Mn2FeAs (space group F-43m) / mBEEF (remark: doubtful) / DOS near E_F (about ±0.2 eV): 0.394 states/eV per atom / mean Fermi speed: 3.085 10⁵ m/s / DOS spin polarization near E_F: 98.97 % / largest local magnetic moment (spin contribution): 3.034 μ_B
C12H8AuN5O3 (space group C2), ε_biax = +1.5% in the (001) plane, all other strains zero / r2SCAN+D3(BJ) (remark: doubtful) / hole eff. mass (directional harmonic avg.): 2.510 mₑ
Hf3ZrSe3Te5 (space group P3m1), at 2 GPa / vdW-DF-cx / DOS near E_F (about ±0.4 eV): 0.255 states/eV per atom
Mg4SiGe3P2As6 (space group P1), under uniaxial strain of +0.75% in the [001] direction / r2SCAN meta-GGA / longest As bond length in the first coordination shell: 2.646 Å / mean lateral strain ε_lat: -0.250 %
Rb4Al5In (space group Imm2), under biaxial strain of +2% in the (001) plane / DFT (PBEsol) / calculated band-gap energy: 0.00 eV
epsilon-InSe (space group P-6m2) / HSE06+D3(BJ) / calculated band-gap energy: 1.18 eV [observed: band gap = 1.31 eV (4 K, near-band-edge photoluminescence peak)]
Au12Zn3Cu (space group Im-3m), under biaxial strain of -1.2% in the (001) plane / r2SCAN meta-GGA / volume: 16.5 Å^3/atom
MnFeCo3Ni2Pd (space group C2/m) / DFT (PBEsol) / volume: 11.3 Å^3/atom
WAu3 (space group Pmmn) / r2SCAN meta-GGA / volume: 16.9 Å^3/atom
C2H8N4O3 (space group P21/c) / r2SCAN+D3(BJ) / volume: 8.3 Å^3/atom [observed: volume = 8.65 Å³/atom (293 K, diffraction)]
Ta4NbSe10 (space group Cm) / rVV10 / formation energy from the elements: -0.75 eV per atom
MgHf5 (space group P-62m), on the lattice of MgAg5 / DFT (PBEsol) / DOS near E_F (about ±0.2 eV): 0.761 states/eV per atom
Na2CdGeSe3Te (space group Cm) / DFT (PBEsol) / hole eff. mass (directional harmonic avg.): 0.776 mₑ
Zr3TiIn2C2 (space group P3m1) / r2SCAN+rVV10 / formation energy from the elements: -0.84 eV per atom
TaNb2VO10 (space group Cm) / DFT (PBEsol) (remark: doubtful) / electron effective mass: 0.64 mₑ
CeZrSbO6 (space group P312) / SevenNet-l3i5 (machine-learned potential) / formation energy from the elements: -2.58 eV per atom
RhNi7 (space group Fm-3m), ε_biax = -2.4% in the (001) plane, all other strains zero / v2-sregTM / magnetization M: 0.68 μB/atom
Mo2CoGe (space group F-43m) / DFT-LDA / magnetization M: 0.18 μB/atom
Rh4Fe (space group R-3m) / HSE06 hybrid DFT / calculated band-gap energy: 0.00 eV
Hf4N3 (space group R-3m), under biaxial strain of +3% in the (0001) plane / MACE-MPA-0 (machine-learned potential) / volume: 13.8 Å^3/atom
MnCo3Pt2Ni2 (space group P-4m2), at 8 GPa / PBEsol+DMFT / calculated band-gap energy: 0.00 eV
BaAg2PbSSe3 (space group Cm) / SCAN / DOS near E_F (about ±0.2 eV): 0.544 states/eV per atom
RbMg4PAs2 (space group P4/mmm) / HSE06 hybrid DFT / minimum optical phonon frequency ω_min at the Γ point (imaginary modes negative): 39.25 cm-1
ZrFeCo4 (space group F-43m) / DFT (PBEsol) / DOS near E_F (about ±0.2 eV): 1.092 states/eV per atom / DOS spin polarization near E_F: -63.45 % / largest local magnetic moment (spin contribution): 2.754 μ_B